Simulation summary

Calculations on BC8 elemental silicon (at 4.5 GPa) with WC (remark: without LO-TO splitting) yield a top zone-centre optical mode of 495 1/cm. Experiment gives Si (diamond, Fd-3m) at ambient pressure a highest zone-centre phonon of 521 cm⁻¹ (Raman scattering). Calculations on cubic perovskite strontium titanium trioxide with DFT (PBEsol) (remark: without LO-TO splitting) yield a top zone-centre optical mode of 533 1/cm. Measurements on SrTiO3 (Pm-3m) find a highest zone-centre phonon of 544 cm⁻¹ (cubic perovskite, single crystal, 300 K, infrared ellipsometry). With PET-OMat-S (machine-learned potential), we obtain for RuAuGe2 (space group Pmn2_1) (remark: without LO-TO splitting) a top zone-centre optical mode of 239 1/cm. With DFT (PBEsol), we obtain for ordered Ge0.625Si0.375 (space group P3m1) (remark: without LO-TO splitting) a top zone-centre optical mode of 466 1/cm. Calculations on Ba2ZrTiO6 (space group Amm2) (+2% biaxial strain in the (100) plane) with r2SCAN+rVV10 (remark: without LO-TO splitting) yield a top zone-centre optical mode of 740 1/cm. Calculations on GaBPSb (space group Pmm2) with PET-OMAD-S (machine-learned potential) (remark: doubtful: it relaxed to a cell whose proportions differ from the given one's by over 8%; without LO-TO splitting) yield a top zone-centre optical mode of 594 1/cm. With DFT (PBE), we obtain for CdHgSSe (space group P3m1) (remark: without LO-TO splitting) a top zone-centre optical mode of 240 1/cm. With PET-MAD-S 1.6 (machine-learned potential), we obtain for SrCaAsBr (space group P4/mmm) (remark: without LO-TO splitting) a top zone-centre optical mode of 182 1/cm. With PBE+D3(BJ), we obtain for WSSe (space group P-6m2) (-2.4% biaxial strain in the (0001) plane, other dimensions held) (remark: without LO-TO splitting) a top zone-centre optical mode of 441 1/cm. Measurements on WSSe (Janus 2H-type monolayer, P3m1) find a highest zone-centre phonon of 423 cm⁻¹ (monolayer, 10 K, Raman). With r2SCAN meta-GGA, we obtain for Ti (space group P6/mmm) (+2% biaxial strain in the (10-10) plane) (remark: without LO-TO splitting) a top zone-centre optical mode of 226 1/cm. With DFT (PBEsol), we obtain for ordered Si0.5Sn0.5 (space group Pmma) (-2.4% biaxial strain in the (001) plane) (remark: without LO-TO splitting) a top zone-centre optical mode of 434 1/cm. Calculations on CdZn3SO3 (space group Pm) with PET-OMat-S (machine-learned potential) (remark: without LO-TO splitting) yield a top zone-centre optical mode of 507 1/cm. Calculations on InSc3O6 (space group Cm) with MACE-MPA-0 (machine-learned potential) (remark: without LO-TO splitting) yield a top zone-centre optical mode of 630 1/cm. Calculations on gallium mononitride (GaN) (+1% biaxial strain in the (0001) plane) with r2SCAN meta-GGA (remark: without LO-TO splitting) yield a top zone-centre optical mode of 689 1/cm. Experimentally, unstrained GaN (P63mc) has a highest zone-centre phonon of 692 cm⁻¹ (300 K, inelastic x-ray scattering). Calculations on ordered Si0.5Ge0.5 (space group P3m1) (+1.6% biaxial strain in the (0001) plane, other dimensions held) with DFT (PBE) (remark: without LO-TO splitting) yield a top zone-centre optical mode of 453 1/cm. Measurements on Si0.5Ge0.5 (diamond-type random alloy, Fd-3m) find a highest zone-centre phonon of 490 cm⁻¹ (film, 300 K, Raman scattering). With SevenNet-0 (machine-learned potential), we obtain for Rb2PbO3 (space group Cmcm) (remark: without LO-TO splitting) a top zone-centre optical mode of 548 1/cm. With DFT (PBE), we obtain for NaScO2 (space group I4_1/amd) (remark: without LO-TO splitting) a top zone-centre optical mode of 465 1/cm. Calculations on a sheet of MgI2 with r2SCAN meta-GGA (remark: without LO-TO splitting) yield a top zone-centre optical mode of 317 1/cm. With PW91, we obtain for InH2F (space group P4/mmm) (remark: without LO-TO splitting) a top zone-centre optical mode of 1575 1/cm. Calculations on Mg2PI (space group R3m) with PBE+D3(BJ) (remark: without LO-TO splitting) yield a top zone-centre optical mode of 412 1/cm. Calculations on B2 nickel monoaluminide (space group Pm-3m) (+0.75% biaxial strain in the (001) plane) with DFT (PBEsol) (remark: without LO-TO splitting) yield a top zone-centre optical mode of 301 1/cm. With DFT-LDA, we obtain for CaF2 (space group Fm-3m) (remark: without LO-TO splitting) a top zone-centre optical mode of 339 1/cm. Experimentally, it has a highest zone-centre phonon of 320 cm⁻¹ (fluorite, Raman spectroscopy). With DFT (PBEsol), we obtain for a sheet of Al4TeSSe2 (remark: without LO-TO splitting) a top zone-centre optical mode of 455 1/cm. Calculations on carbon (C) (space group Fd-3m) with DFT-LDA (remark: without LO-TO splitting) yield a top zone-centre optical mode of 1332 1/cm. In the lab, C (Fd-3m) shows a highest zone-centre phonon of 1332 cm⁻¹ (diamond, single crystal, Raman). Calculations on ZrSi5N8 (space group F-43m) with PET-OMAD-S (machine-learned potential) (remark: without LO-TO splitting) yield a top zone-centre optical mode of 1048 1/cm. Calculations on KBiHfTiO6 (space group F-43m) with MACE-MPA-0+D3(BJ) (machine-learned potential) (remark: without LO-TO splitting) yield a top zone-centre optical mode of 847 1/cm. With EAM (force field), we obtain for omega-elemental tantalum (space group P6/mmm) (remark: without LO-TO splitting) a top zone-centre optical mode of 144 1/cm. With PET-OMAD-S (machine-learned potential), we obtain for wurtzite zinc monosulfide (space group P6_3mc) (+2.4% uniaxial strain along [11-20], other dimensions held) (remark: without LO-TO splitting) a top zone-centre optical mode of 329 1/cm. Experimentally, unstrained ZnS (F-43m) has a highest zone-centre phonon of 278 cm⁻¹ (at 16 K, by Raman scattering). Calculations on CSiO4 (space group Cmmm) with MACE-MPA-0 (machine-learned potential) (remark: doubtful: it relaxed to a cell whose proportions differ from the given one's by over 8%; without LO-TO splitting) yield a top zone-centre optical mode of 1005 1/cm. Calculations on Ga4Al3Sb3As4 (space group R3m) with PET-MAD-S 1.6 (machine-learned potential) (remark: without LO-TO splitting) yield a top zone-centre optical mode of 366 1/cm. With DFT (PBE), we obtain for rutile titanium(IV) oxide (remark: without LO-TO splitting) a top zone-centre optical mode of 777 1/cm. As measured, TiO2 (P42/mnm) has a highest zone-centre phonon of 828 cm⁻¹ (300 K, polarised Raman). With MACE-MPA-0 (machine-learned potential), we obtain for CuZnO2 (space group P3m1) (remark: without LO-TO splitting) a top zone-centre optical mode of 472 1/cm.